* Mo4ZnGeC2 (P-6m2): HSE06 hybrid DFT computed band gap E_g 0.00 eV
* ZrHfNbN₃ (zirconium hafnium niobium nitride) (P3m1), (0001) plane strained biaxially by -2.25%, remaining dimensions unchanged: PET-OMat-S (machine-learned potential) (remark: without LO-TO splitting) highest-frequency Γ mode without LO–TO splitting 560 cm^-1
* 1T-HfS₂ (P-3m1), uniaxial strain ε = +3.6% along [1-100]: r2SCAN+D3(BJ) average lateral strain -0.637 %
* FrK₂TaO₄ (francium potassium tantalum oxide) (I-42m): HISS average volume per atom 22.1 Å³ per atom
* Ta3IrGa5 (P-62m): HSE06 hybrid DFT ΔH_f -0.23 eV per atom
* TiNbCu2 (P4/mmm): r2SCAN-L near-Fermi-level density of states (DOS, window half-width ≈ 0.2 eV) 0.939 states/eV per atom, mean Fermi speed 4.127 10⁵ m/s
* Nb-Pt-Pd compound Nb₂PtPd (P4/mmm): r2SCAN meta-GGA (remark: doubtful) mean Fermi speed 5.231 10⁵ m/s
* Y2S3 (C2/c): HSE06 hybrid DFT computed E_g^dir 2.769 eV [expt.: Y2S3 (monoclinic, P21/m): band gap = 2.58 eV]
* Y₂SiGeO₇ (P2₁/m): DFT (PBEsol) reciprocal of the direction-averaged inverse hole effective mass 3.253 m_e, shear modulus (VRH average) 54.25 GPa, E_VRH 138.8 GPa, maximum zone-centre phonon frequency ω_max of the modelled cell 978.3 cm^-1, mixing enthalpy with respect to P21/m Y₂Si₂O₇ and P21/m Y₂Ge₂O₇ 0.174 meV atom⁻¹, Poisson's ratio (Hill) 0.280
* Sn4ZnTe5 (I4): HSE06 hybrid DFT average volume per atom 31.0 Å³ per atom
* SrZn₂P₂ (strontium zinc phosphide) (P-3m1): vdW-DF-C09 (remark: doubtful) CBM effective mass 0.31 m_e
* V-Cu compound VCu₃ (Pm-3m): r2SCAN+SOC net spin moment 0.83 Bohr magnetons per atom
* Au-Ag-In compound Au₂Ag₃In (P-6m2): DFT (PBEsol) room-temperature resistivity 5.5 μΩ·cm
* B₅N₄As (Imm2): DFT (PBEsol) average volume per atom 7.2 Å³ per atom
* HfRuI6 (P-31m), -1.5% biaxial strain in the (0001) plane: PET-MAD-S 1.6+D3(BJ) (machine-learned potential) (remark: without LO-TO splitting) highest-frequency Γ mode without LO–TO splitting 199 cm^-1
* CaZn₇O₈ (calcium zinc oxide) (P3m1): SevenNet-l3i5 (machine-learned potential) B_0 119 GPa
* Pd-Ni-Cu-Al compound PdNiCuAl (I-4m2): r2SCAN meta-GGA average volume per atom 12.5 Å³ per atom
* GaAl3 (C2/m): HSE12s+SOC near-Fermi-level density of states (DOS, window half-width ≈ 0.2 eV) 0.320 states/eV per atom, mean Fermi speed 14.10 10⁵ m/s
* Ba2AuCu (R3m), +2.4% uniaxial strain along [1-100], other dimensions held: TM near-Fermi-level density of states (DOS, window half-width ≈ 0.2 eV) 0.707 states/eV per atom, mean Fermi speed 3.385 10⁵ m/s
* CaMgRb₂I₆ (calcium magnesium rubidium iodide) (Pm): DFT-LDA (remark: doubtful: it includes the strain energy of another functional's geometry) ΔH_f -1.71 eV per atom
* delafossite ScCuO2 (R-3m), -1.2% uniaxial strain along [0001]: GLLB-SC computed band gap E_g 4.55 eV [expt.: unstrained ScCuO2 (3-layer polytype, R-3m): optical gap = 3.88 eV (powder, UV-vis absorption spectra)]
* Cs2Li4Br5Cl (I-42m), +1.2% shear strain between [100] and [001]: HSE06 hybrid DFT computed band gap E_g 5.89 eV
* Sr₂Sc₂O₅ (strontium scandium oxide) (C2/m), at 5 GPa: GW (G0W0@r2SCAN) computed band gap E_g 5.19 eV
* Ti-Rh compound Ti₃Rh (Pm-3n): r2SCAN meta-GGA mass per unit volume 6.529 g/cm^3, avg. NN distance r_NN 2.576 Å, cell length a 5.005 Å, mean bond length between the Ti site and its 14 nearest neighbours 2.908 Å
* AlSc4Zr (P4/mmm): DFT (PBEsol) lowest zone-centre optic mode frequency (negative when imaginary) 83.97 cm^-1, phonon-limited basal-plane resistivity at room temperature 63.66 μΩ·cm, phonon-limited resistivity along the c axis at room temperature 81.55 μΩ·cm, electron-phonon mass enhancement parameter λ 0.455, electron mean free path λ (300 K) 2.481 nm
* AgGeBi (P3m1), with the lattice vectors of AuGeBi: HSE06 hybrid DFT lowest zone-centre optic mode frequency (negative when imaginary) 71.43 cm^-1
* SrAl2S4 (I422): DFT (PBEsol) B_0 40 GPa
* SiS2 (Pna21): r2SCAN+D4 ΔH_f -0.79 eV per atom [expt.: SiS2 (Ibam): formation enthalpy = -250.6 kJ/mol, or -0.8658 eV/atom (298 K)]
* Al₂CO (I-42d), uniaxial strain ε = -1% along [100]: r2SCAN meta-GGA (remark: without LO-TO splitting) highest-frequency Γ mode without LO–TO splitting 833 cm^-1
* Sc₂VPO₈ (I-4m2): DFT (PBEsol) optical anisotropy Δn (n_e − n_o) 0.211
* In-Y-Sc-Al compound InYScAl (F-43m): SevenNet-0 (machine-learned potential) ΔH_f -0.48 eV per atom
* RuB (ruthenium boride) (I4₁md): rev-vdW-DF2 average volume per atom 10.2 Å³ per atom